First-principles data

formula	space group	system	method	average volume per atom [Å³ per atom]	measured
intermetallic Co<sub>5</sub>Ni	P2/m	-	DFT-PBEsol	10	-
Hf<sub>5</sub>S<sub>6</sub>Se<sub>4</sub>	P3m1	-	PBE+D3(BJ)	23	-
Tl<sub>2</sub>CO	P3m1	-	DFT-PBE	20	-
aluminum nitride (AlN)	-	-	DFT-PBEsol	10	volume = 10.43 Å³/atom (diffraction)
Sc2InAlO6	R3	-1% biaxial strain in the (0001) plane	SevenNet-0 (machine-learned potential)	11	-
intermetallic ZrTa<sub>2</sub>	I4/mmm	-	DFT-PBE	20	-
SnGeSi<sub>2</sub>O<sub>8</sub>	P2/m	+1% axial strain in the [010] direction	rigid-ion Morse (force field)	9	-
palladium (Pd)	-	-	CHGNet 0.3.0 (machine-learned potential)	15	volume = 14.75 Å³/atom (diffraction)